DFT-PBEsol predicts that WC-type VN [P-6m2, no. 187] (remark: without LO-TO splitting) has a top optical phonon of 608 cm-1. DFT-r2SCAN gives CrPb2O5 [C2/m] (-0.8% uniaxial strain along [100]) (remark: without LO-TO splitting) a top optical phonon of 908 cm-1. GFN1-xTB (tight binding) gives zincblende AlP (+2.25% (001) biaxial strain, out-of-plane dimension fixed) (remark: without LO-TO splitting) a top optical phonon of 341 cm-1. Experimentally, unstrained AlP (zincblende, F-43m) has a zone-centre TO phonon of 54.5 meV. WC gives wurtzite BP (pressure: 2.5 GPa) (remark: without LO-TO splitting) a top optical phonon of 830 cm-1. As measured, BP (zinc blende, F-43m) at ambient pressure has a highest zone-centre phonon of 794 cm⁻¹ (300 K, Raman scattering). rev-vdW-DF2 predicts that rocksalt PbSe [Fm-3m, no. 225] (+3% [110] uniaxial strain, lateral dimensions fixed) (remark: without LO-TO splitting) has a top optical phonon of 47 cm-1. In the lab, unstrained PbSe (Fm-3m) shows a zone-centre TO phonon of 5.4 meV (far-infrared reflection). DFT-PBEsol predicts that cubic AlCs$_{3}$F$_{6}$ (remark: without LO-TO splitting) has a top optical phonon of 548 cm-1. DFT-PBEsol gives gallium aluminum phosphide (GaAl$_{2}$P$_{3}$) [Imm2, no. 44] (remark: without LO-TO splitting) a top optical phonon of 440 cm-1. DFT-PBEsol predicts that C [Fd-3m] (remark: without LO-TO splitting) has a top optical phonon of 1304 cm-1. Experimentally, C (Fd-3m) has a highest zone-centre phonon of 1332.3 cm⁻¹ (diamond, Raman). PET-OMat-S (machine-learned potential) predicts that manganese cobalt antimonide (MnCoSb$_{4}$) [P2/m, no. 10] (remark: without LO-TO splitting) has a top optical phonon of 278 cm-1. EAM (force field) gives TiW intermetallic [Pm-3m, no. 221] (+2.4% [111] uniaxial strain, lateral dimensions fixed) (remark: without LO-TO splitting) a top optical phonon of 248 cm-1. MEAM (force field) predicts that Pt$_{2}$Al$_{3}$ intermetallic [P-3m1, no. 164] (-2.4% (0001) biaxial strain, out-of-plane dimension fixed) (remark: without LO-TO splitting) has a top optical phonon of 473 cm-1. PET-OMat-S+D3(BJ) (machine-learned potential) predicts that Cd2AsBr [R3m] (in the Cd2AsI lattice) (remark: without LO-TO splitting) has a top optical phonon of 203 cm-1. DFT-PBE gives ordered Si$_{0.5}$Ge$_{0.5}$ [R-3m, no. 166] (uniaxial strain ε = +1% along [11-20]) (remark: without LO-TO splitting) a top optical phonon of 458 cm-1. In experiments on Si0.5Ge0.5 (diamond-type random alloy, Fd-3m), the highest zone-centre phonon is 490 cm⁻¹ (film, 300 K, Raman scattering). PET-OMat-S (machine-learned potential) predicts that RbGeBrI2 [Cm] (+2.4% uniaxial strain along [001]) (remark: without LO-TO splitting) has a top optical phonon of 187 cm-1. DFT-PBE predicts that cesium gold indium bromide (Cs$_{2}$AuInBr$_{6}$) [Fm-3m, no. 225] (remark: without LO-TO splitting) has a top optical phonon of 141 cm-1. SevenNet-l3i5 (machine-learned potential) predicts that trigonal Te [P3221] (remark: without LO-TO splitting) has a top optical phonon of 101 cm-1. As measured, Te (P3221) has a highest zone-centre phonon of 142 cm⁻¹ (Raman). DFT-r2SCAN gives ZrZn3 [Pm-3m] (remark: without LO-TO splitting) a top optical phonon of 223 cm-1. PET-OMAD-S (machine-learned potential) predicts that Sn$_{4}$Ge$_{7}$Si [P3m1, no. 156] (remark: without LO-TO splitting) has a top optical phonon of 352 cm-1. PET-MAD-S 1.6+D3(BJ) (machine-learned potential) gives a 2D sheet of BiSbSe$_{3}$ (remark: without LO-TO splitting) a top optical phonon of 206 cm-1. DFT-PBE predicts that half-Heusler MnCoSb [F-43m] (remark: without LO-TO splitting) has a top optical phonon of 243 cm-1. DFT-PBEsol gives low quartz (SiO$_{2}$) ((0001) in-plane biaxial strain of +2.4%) (remark: without LO-TO splitting) a top optical phonon of 1148 cm-1. When unstrained SiO2 (P3221) is measured, the highest zone-centre phonon is 1157 cm⁻¹ (1.5 K, infrared reflectivity fit). PET-OMAD-S+D3(BJ) (machine-learned potential) predicts that indium gallium aluminum arsenide (In$_{3}$Ga$_{2}$AlAs$_{6}$) [P-4m2, no. 115] (remark: without LO-TO splitting) has a top optical phonon of 363 cm-1. SevenNet-l3i5 (machine-learned potential) gives Ti$_{3}$Bi intermetallic [P6$_{3}$/mmc, no. 194] (remark: without LO-TO splitting) a top optical phonon of 222 cm-1. GFN1-xTB (tight binding) gives Al$_{2}$In$_{4}$P$_{5}$Sb [Cm, no. 8] (remark: without LO-TO splitting) a top optical phonon of 377 cm-1. MACE-MPA-0 (machine-learned potential) gives AlGa$_{2}$BN$_{4}$ [Pm, no. 6] (remark: without LO-TO splitting) a top optical phonon of 865 cm-1. DFT-r2SCAN gives ordered InP$_{0.5}$As$_{0.5}$ [P-4m2, no. 115] (sheared by +2.25% between the [001] and [100] axes) (remark: without LO-TO splitting) a top optical phonon of 300 cm-1. DFT-r2SCAN gives Ruddlesden-Popper TiSr$_{2}$O$_{4}$ ((100) in-plane biaxial strain of +0.75%) (remark: without LO-TO splitting) a top optical phonon of 552 cm-1. Measurements on unstrained TiSr2O4 (I4/mmm) find a highest zone-centre phonon of 578 cm⁻¹ (powder, Raman). DFT-PBE predicts that yttrium scandium indium nitride (YSc$_{2}$InN$_{4}$) [I-4m2, no. 119] ((001) in-plane biaxial strain of +2%) (remark: without LO-TO splitting) has a top optical phonon of 523 cm-1. PBE+D3(BJ) gives SnCdO2 [P4mm] (remark: without LO-TO splitting) a top optical phonon of 464 cm-1. DFT-PBEsol predicts that indium chromium oxide (In$_{2}$CrO$_{6}$) [P-31m, no. 162] (uniaxial strain ε = +3% along [0001]) (remark: without LO-TO splitting) has a top optical phonon of 725 cm-1. MACE-MPA-0 (machine-learned potential) gives GeSc$_{2}$Te$_{4}$ [I-4m2, no. 119] (remark: without LO-TO splitting) a top optical phonon of 186 cm-1. PET-OMat-S (machine-learned potential) gives zirconium niobium silicide (ZrNbSi$_{4}$) [F222, no. 22] (remark: without LO-TO splitting) a top optical phonon of 392 cm-1.